Calculated properties

At the GFN1-xTB (tight binding) level, W3NbS5Se3 (P3m1) shows a density of states within about 0.4 eV of the Fermi energy of 0.331 states/eV per atom.

According to DFT-PBEsol, Ga2AlBAs4 (#156) has a volumetric mass density of 4.842 g cm⁻³, an average nearest-neighbor distance of 2.310 angstrom, a unit-cell edge length a of 3.837 angstrom, a unit-cell edge length c of 12.83 angstrom and an average As-site bond length (first coordination sphere) of 2.363 angstrom.

Experiment gives unstrained Rh2CuSn (Fm-3m) a volume of 14.51 Å³/atom (diffraction). At the DFT-r2SCAN level, Heusler Rh2CuSn (Fm-3m) (+3.6% biaxial strain in the (001) plane) shows a V/N of 15.0 Å³ per atom.

Experimentally, ThAu2 (P6/mmm) has a volume of 22.06 Å³/atom (diffraction). According to DFT-PBEsol, ThAu2 (P6/mmm) has a V/N of 21.9 Å³ per atom.

At the SevenNet-l3i5 (machine-learned potential) level, FeNi3B3 (Cc) shows an isotropic shear modulus μ (Hill approximation) of 74.15 GPa and a polycrystalline Young's modulus (Hill) of 200.0 GPa.

At the DFT-PBEsol level, LuMn4Al8 (I4/mmm) shows a density of states within about 0.4 eV of the Fermi energy of 0.656 states/eV per atom.

According to DFT-PBEsol, Al3P2As (Cm) has a calculated smallest valence-to-conduction band gap at the same k-point of 1.883 eV.

According to PBE+D3(BJ), InTaCl8 (#3) (under biaxial strain of -0.75% in the (010) plane) has a largest Ta–ligand distance in the first coordination shell of 2.581 angstrom and a strain perpendicular to the (010) plane of 0.799 %.

At the DFT-PBEsol level, MgZnO2 (P3m1) (+2% biaxial strain in the (0001) plane) shows an E_strain of 5.320 meV/atom and an average of the two in-plane principal stresses (tension taken as positive) of 3.426 GPa.

According to SevenNet-0+D3(BJ) (machine-learned potential), vacancy-ordered double perovskite Rb2SnBr6 (Fm-3m) (at 2 GPa) has a V/N of 30.2 Å³ per atom.

At the PET-OMat-S (machine-learned potential) level, Sn2GeSi (#25) shows an isotropic shear modulus μ (Hill approximation) of 28.53 GPa, a polycrystalline Young's modulus (Hill) of 71.48 GPa, a Hill-averaged Poisson ratio of 0.253, a theoretical Vickers hardness (H_v, empirical model) of 4.308 GPa, a longitudinal wave speed c_L in a polycrystal of 4.209 km s⁻¹ and a v_t (polycrystal) of 2.421 km s⁻¹.

According to PBE+D3, KAgAlF5 (#47) (under +1.12% shear between [001] and [100]) (remark: doubtful) has a harmonic mean of the directional hole effective masses of 5.240 m0.

According to DFT-PBEsol, a 2D sheet of GeBi2S2Te2 (uniaxial strain ε_yy = +1.6%, y in-plane and ⊥ shortest lattice vector) has an E_strain of 1.191 meV/atom and a uniaxial membrane stress (negative in compression) of 1.134 N/m.

At the DFT-PBE level, LaBa2NbO6 (#38) (using the LaPb2NbO6 cell parameters) shows a calculated smallest valence-to-conduction band gap at the same k-point of 2.980 eV.

According to MACE-MPA-0 (machine-learned potential), TiNiSi2 (#31) has a ΔH_f of -0.57 eV per atom.

At the GFN1-xTB (tight binding) level, GeBi2Te4 (#160) (+3% equibiaxial strain in (0001), other strain components zero) shows an E_strain of 20.45 meV/atom and an average of the two in-plane principal stresses (tension taken as positive) of 3.306 GPa.

At the DFT-PBEsol level, BaCaVO4 (#107) shows a volumetric mass density of 5.265 g cm⁻³, an average nearest-neighbor distance of 2.099 angstrom, a unit-cell edge length a of 3.811 angstrom, a unit-cell edge length c of 12.70 angstrom and a mean distance between the barium site and the 9 closest atoms of 2.700 angstrom.

According to PET-MAD-S 1.6 (machine-learned potential), Mg2Cd2HgSe5 (#160) (remark: without LO-TO splitting) has a top zone-centre optical mode of 313 1/cm.

At the DFT-PBE level, α-Ga2O3 (R-3c) (-1.5% biaxial strain in the (11-20) plane) shows a strain perpendicular to the (11-20) plane of 1.179 %.

At the DFT-r2SCAN level, Zn2InAlO5 (P63/mmc) shows a ΔH_f of -2.14 eV per atom.

At the DFT-PBE level, Hf3V2CN4 (#166) shows a density of states within about 0.2 eV of the Fermi energy of 0.455 states/eV per atom.

At the DFT-PBEsol level, IrCu5Al6 (Pmmm) shows a calculated electronic band gap of 0.00 eV.

According to DFT-r2SCAN, Cd3MgZnSeTe4 (#21) has a harmonic mean of the directional hole effective masses of 0.271 m0.

At the DFT-r2SCAN level, NbSiC2 (#156) shows a volumetric mass density of 4.907 g cm⁻³, an average nearest-neighbor distance of 1.963 angstrom, a unit-cell edge length a of 3.205 angstrom, a unit-cell edge length c of 22.07 angstrom and a mean distance between the niobium site and the 4 closest atoms of 2.077 angstrom.